First-principles data

Q: What does PET-OMAD-S (machine-learned potential) give for scheelite-type SrMoO4 (space group I41/a)?
A: The elastic constant C44 is 32.93 GPa, the highest zone-centre vibration of the computed cell is 871.6 cm⁻¹, the Poisson's ratio (Hill average) is 0.298, the longitudinal speed of sound in a polycrystal is 4.853 km/s, the transverse speed of sound in a polycrystal is 2.603 km/s and the elastic Debye temperature is 356.1 K.
As measured, it has a C44 of 34.9 GPa (tetragonal, single crystal, 298 K), a Poisson's ratio of 0.3, a longitudinal speed of sound of 5.106 km/s (298 K, Hill average from single-crystal elastic constants, ultrasonic pulse), a transverse speed of sound of 2.712 km/s (Hill average from single-crystal elastic constants, ultrasonic pulse) and a Debye temperature of 252 K (scheelite, from elastic constants).

Task: estimate the DFT-PBEsol result for B2NAs (space group No. 115).
Answer: elastic constant C44 198.1 GPa, Poisson's ratio (Hill average) 0.170, Vickers hardness (empirical estimate) 26.31 GPa, longitudinal speed of sound in a polycrystal 9.510 km/s, transverse speed of sound in a polycrystal 5.996 km/s and elastic Debye temperature 928.6 K

Q: What does DFT-PBEsol give for CdHgTe2 (space group R3m)?
A: The elastic constant C44 is 11.95 GPa, the Poisson's ratio (Hill average) is 0.352, the longitudinal speed of sound in a polycrystal is 2.975 km/s, the transverse speed of sound in a polycrystal is 1.422 km/s and the elastic Debye temperature is 146.2 K.

Task: estimate the PET-OMAD-S+D3(BJ) (machine-learned potential) result for GaBNAs (space group No. 187).
Answer: elastic constant C44 1.94 GPa and Poisson's ratio (Hill average) 0.311

Q: What does PET-OMAD-S (machine-learned potential) give for ZnCdO2 (space group No. 115)?
A: The elastic constant C44 is 36.98 GPa, the Poisson's ratio (Hill average) is 0.399, the longitudinal speed of sound in a polycrystal is 4.983 km/s, the transverse speed of sound in a polycrystal is 2.041 km/s and the elastic Debye temperature is 286.8 K.

Q: What does PET-OMAD-S (machine-learned potential) give for Sb4C3 (space group No. 166)?
A: The elastic constant C44 is 20.78 GPa, the Poisson's ratio (Hill average) is 0.248, the longitudinal speed of sound in a polycrystal is 3.875 km/s, the transverse speed of sound in a polycrystal is 2.244 km/s and the elastic Debye temperature is 280.5 K.

Q: What does PBE+D3 give for RbO2 (space group I4/mmm) (on the lattice of BaO2)?
A: The elastic constant C44 is -5.24 GPa.

Q: What does DFT-PBEsol give for NiHfGe (space group No. 216)?
A: The elastic constant C44 is 93.89 GPa, the Poisson's ratio (Hill average) is 0.261, the longitudinal speed of sound in a polycrystal is 5.140 km/s, the transverse speed of sound in a polycrystal is 2.925 km/s and the elastic Debye temperature is 383.1 K.

Task: estimate the PET-OMAD-S (machine-learned potential) result for SnGe4Si (space group I-4m2).
Answer: elastic constant C44 39.51 GPa, Poisson's ratio (Hill average) 0.276, Vickers hardness (empirical estimate) 4.852 GPa, longitudinal speed of sound in a polycrystal 4.544 km/s, transverse speed of sound in a polycrystal 2.526 km/s and elastic Debye temperature 290.2 K

Task: estimate the PET-OMAD-S (machine-learned potential) result for L11 CuNi.
Answer: elastic constant C44 59.58 GPa, Poisson's ratio (Hill average) 0.324, longitudinal speed of sound in a polycrystal 5.552 km/s, transverse speed of sound in a polycrystal 2.835 km/s and elastic Debye temperature 428.4 K

Q: What does PET-OMat-S (machine-learned potential) give for Al3P2As (space group No. 119)?
A: The elastic constant C44 is 56.25 GPa, the Poisson's ratio (Hill average) is 0.261, the Vickers hardness (empirical estimate) is 6.631 GPa, the longitudinal speed of sound in a polycrystal is 6.991 km/s, the transverse speed of sound in a polycrystal is 3.978 km/s and the elastic Debye temperature is 471.8 K.

Q: What does MACE-MPA-0 (machine-learned potential) give for Ti2CAs (space group No. 166)?
A: The elastic constant C44 is 94.31 GPa, the Poisson's ratio (Hill average) is 0.291, the longitudinal speed of sound in a polycrystal is 6.915 km/s, the transverse speed of sound in a polycrystal is 3.756 km/s and the elastic Debye temperature is 526.8 K.

Q: What does DFT-r2SCAN give for Pd (space group Fm-3m)?
A: The elastic constant C44 is 61.36 GPa, the Drude plasma energy (mean over directions) is 7.294 eV, the resistivity times mean free path, ρλ (mean over directions) is 4.502 10⁻¹⁶ Ω m², the Poisson's ratio (Hill average) is 0.401, the longitudinal speed of sound in a polycrystal is 4.481 km/s and the transverse speed of sound in a polycrystal is 1.825 km/s.
In experiments on it, the C44 is 71.73 GPa (fcc, single crystal, 300 K, adiabatic), the plasma energy is 5.5 eV, the Poisson's ratio is 0.39 (polycrystal, 295 K), the longitudinal speed of sound is 4540 m/s, or 4.54 km/s (fcc, 293 K) and the transverse speed of sound is 1932 m/s (polycrystal, 293 K).

Q: What does EAM (force field) give for Al2CuTi (space group No. 123) (remark: doubtful: it relaxed to a cell whose proportions differ from the given one's by over 8%)?
A: The elastic constant C44 is 47.17 GPa, the Poisson's ratio (Hill average) is 0.303, the longitudinal speed of sound in a polycrystal is 5.382 km/s, the transverse speed of sound in a polycrystal is 2.863 km/s and the elastic Debye temperature is 379.4 K.

Task: estimate the DFT-PBEsol result for ZrSiC2 (space group No. 160) (uniaxial strain ∥ [0001]: +1.5%).
Answer: elastic constant C44 -21.19 GPa, energy relative to the unstrained cell 2.815 meV/atom and uniaxial stress, positive in tension 4.664 GPa

Q: What does DFT-r2SCAN give for AgMo3 (space group No. 221)?
A: The elastic constant C44 is 157.8 GPa, the Drude plasma energy (mean over directions) is 6.754 eV, the resistivity times mean free path, ρλ (mean over directions) is 7.801 10⁻¹⁶ Ω m², the Poisson's ratio (Hill average) is 0.328, the longitudinal speed of sound in a polycrystal is 5.835 km/s and the transverse speed of sound in a polycrystal is 2.950 km/s.

Task: estimate the DFT-r2SCAN result for AuGa2 (space group Fm-3m) (on the lattice of PtGa2).
Answer: elastic constant C44 26.21 GPa, Drude plasma energy (mean over directions) 8.143 eV, resistivity times mean free path, ρλ (mean over directions) 9.934 10⁻¹⁶ Ω m², Poisson's ratio (Hill average) 0.435, longitudinal speed of sound in a polycrystal 3.847 km/s and transverse speed of sound in a polycrystal 1.303 km/s

Task: estimate the DFT-PBEsol result for wurtzite InN (space group P63mc) (-1.6% biaxial strain in the (0001) plane).
Answer: elastic constant C44 44.38 GPa, energy relative to the unstrained cell 6.465 meV/atom, mean in-plane stress, positive in tension -4.207 GPa, Poisson's ratio (Hill average) 0.340, longitudinal speed of sound in a polycrystal 5.574 km/s and transverse speed of sound in a polycrystal 2.744 km/s
In the lab, InN (P63mc) shows a C44 of 55 GPa (film, grazing-incidence inelastic x-ray scattering).

Task: estimate the DFT-PBEsol result for cubic rhenium(VI) oxide (at a pressure of 20 GPa).
Answer: elastic constant C44 60.19 GPa, Poisson's ratio (Hill average) 0.321, longitudinal speed of sound in a polycrystal 8.299 km/s, transverse speed of sound in a polycrystal 4.266 km/s and elastic Debye temperature 612.9 K
As measured, ReO3 (ReO3 type, Pm-3m) at ambient pressure has a C44 of 68 GPa (single crystal, 303 K, free vibration resonance) and a Debye temperature of 544 K (single crystal, 78 K, from elastic constants). As measured, ReO3 (cubic, Pm-3m) at ambient pressure has a Poisson's ratio of 0.235 (293 K, Hill average from single-crystal elastic constants, resonance).

Q: What does PET-MAD-S 1.6 (machine-learned potential) give for VTiC2 (space group No. 115)?
A: The elastic constant C44 is 88.47 GPa, the Poisson's ratio (Hill average) is 0.326, the longitudinal speed of sound in a polycrystal is 8.550 km/s, the transverse speed of sound in a polycrystal is 4.344 km/s and the elastic Debye temperature is 628.3 K.

Task: estimate the PET-MAD-S 1.6 (machine-learned potential) result for AlScAs2 (space group No. 115).
Answer: elastic constant C44 6.37 GPa and Poisson's ratio (Hill average) 0.413

Task: estimate the PET-OMAD-S (machine-learned potential) result for VZrN (space group No. 129).
Answer: elastic constant C44 106.5 GPa, Poisson's ratio (Hill average) 0.253, longitudinal speed of sound in a polycrystal 7.326 km/s, transverse speed of sound in a polycrystal 4.212 km/s and elastic Debye temperature 600.3 K

Task: estimate the PET-OMAD-S (machine-learned potential) result for YRu2P2 (space group I4/mmm).
Answer: elastic constant C44 103.7 GPa, Poisson's ratio (Hill average) 0.244, longitudinal speed of sound in a polycrystal 6.263 km/s, transverse speed of sound in a polycrystal 3.644 km/s and elastic Debye temperature 485.6 K

Q: What does PET-MAD-S 1.6 (machine-learned potential) give for AlRuTi2 (space group No. 156)?
A: The elastic constant C44 is 41.84 GPa, the Poisson's ratio (Hill average) is 0.316, the longitudinal speed of sound in a polycrystal is 5.771 km/s, the transverse speed of sound in a polycrystal is 2.991 km/s and the elastic Debye temperature is 396.3 K.

Q: What does DFT-PBEsol give for AuBaAs (space group No. 194)?
A: The elastic constant C44 is 29.50 GPa, the Poisson's ratio (Hill average) is 0.264, the longitudinal speed of sound in a polycrystal is 3.495 km/s, the transverse speed of sound in a polycrystal is 1.980 km/s and the elastic Debye temperature is 219.8 K.

Task: estimate the PET-OMAD-S+D3(BJ) (machine-learned potential) result for BAl2AsSb2 (space group No. 119).
Answer: elastic constant C44 46.88 GPa, Poisson's ratio (Hill average) 0.287, Vickers hardness (empirical estimate) 5.399 GPa, longitudinal speed of sound in a polycrystal 5.029 km/s, transverse speed of sound in a polycrystal 2.750 km/s and elastic Debye temperature 323.7 K

Task: estimate the SevenNet-l3i5 (machine-learned potential) result for La2Se2S (space group No. 164) (remark: doubtful: it relaxed to a cell whose proportions differ from the given one's by over 8%).
Answer: elastic constant C44 32.29 GPa, Poisson's ratio (Hill average) 0.409, longitudinal speed of sound in a polycrystal 3.686 km/s, transverse speed of sound in a polycrystal 1.446 km/s and elastic Debye temperature 160.1 K

Q: What does bond-order (force field) give for wurtzite zinc telluride (space group No. 186)?
A: The elastic constant C44 is 19.42 GPa, the Poisson's ratio (Hill average) is 0.337, the longitudinal speed of sound in a polycrystal is 3.868 km/s, the transverse speed of sound in a polycrystal is 1.916 km/s and the elastic Debye temperature is 212.4 K.
In the lab, ZnTe (F-43m) shows a Poisson's ratio of 0.31, a longitudinal speed of sound of 3.8 km/s (298 K) and a Debye temperature of 222 K.

Task: estimate the PET-OMAD-S (machine-learned potential) result for Nb2TiN3 (space group No. 187).
Answer: elastic constant C44 147.2 GPa, Poisson's ratio (Hill average) 0.244, longitudinal speed of sound in a polycrystal 8.330 km/s, transverse speed of sound in a polycrystal 4.847 km/s and elastic Debye temperature 736.1 K

Task: estimate the DFT-PBEsol result for hexagonal-diamond germanium.
Answer: elastic constant C44 37.68 GPa, Poisson's ratio (Hill average) 0.217, Vickers hardness (empirical estimate) 6.969 GPa, longitudinal speed of sound in a polycrystal 4.907 km/s, transverse speed of sound in a polycrystal 2.951 km/s and elastic Debye temperature 342.9 K
As measured, Ge (Fd-3m) has a Poisson's ratio of 0.207 (isotropic average of measured elastic constants), a microindentation hardness of 800 kgf/mm² (single crystal), a longitudinal speed of sound of 5400 m/s and a transverse speed of sound of 3.1 km/s (293 K). As measured, Ge (diamond, Fd-3m) has a Debye temperature of 374 K (300 K).

Task: estimate the PET-OMAD-S (machine-learned potential) result for Al5MoTaTi (space group No. 123).
Answer: elastic constant C44 87.20 GPa and Poisson's ratio (Hill average) 0.277

Task: estimate the DFT-PBEsol result for fcc Ca (space group Fm-3m).
Answer: elastic constant C44 13.70 GPa, Poisson's ratio (Hill average) 0.305, longitudinal speed of sound in a polycrystal 4.186 km/s, transverse speed of sound in a polycrystal 2.217 km/s and elastic Debye temperature 214.7 K
When it is measured, the C44 is 16.3 GPa (fcc, single crystal, 295 K), the Poisson's ratio is 0.31 (polycrystal, 295 K), the longitudinal speed of sound is 4180 m/s (α (Cu type, fcc)), the transverse speed of sound is 2210 m/s (fcc (A1), 348 K) and the Debye temperature is 230 K (fcc, low-temperature value).